First-principles data

Within r²SCAN+rVV10, TiSn₃S₇Te in P3m1, no. 156 (+1.2% strain applied along the [11-20] axis) is found to have an atomic volume of 23.4 Å3/atom.
W in Pm-3n (-1.5% uniaxial strain along [110]) was studied in DFT (r2SCAN), where its atomic volume equals 16.1 Å3/atom. In the lab, unstrained W (Pm-3n) shows a volume of 16.42 Å³/atom (diffraction).
Ba4PbSeI2 in P2/m was studied in SevenNet-0 (machine-learned potential), where its atomic volume equals 46.5 Å3/atom.
Within PET-OMAD-S+D3(BJ) (machine-learned potential), 2H-barium nickel trioxide ((11-20)-plane biaxial strain: -2%) is found to have an atomic volume of 12.3 Å3/atom. When unstrained BaNiO3 (P63/mmc) is measured, the volume is 13.20 Å³/atom (diffraction).
Within DFT-PBEsol, IrNi₅ in C2/m, no. 12 is found to have an atomic volume of 11.1 Å3/atom.
Within DFT-PBEsol, IrIn₂ in Fddd, no. 70 ((001)-plane biaxial strain: +3%) is found to have an atomic volume of 20.3 Å3/atom.
Within DFT (r2SCAN), KZnCoH₆ in P312, no. 149 (at p = 15 GPa) (remark: doubtful: the cell's symmetry or starting geometry may have kept it from a lower structure) is found to have an atomic volume of 7.8 Å3/atom.
GaNi₆Si in P4/mmm, no. 123 was studied in PET-OMat-S (machine-learned potential), where its atomic volume equals 11.1 Å3/atom.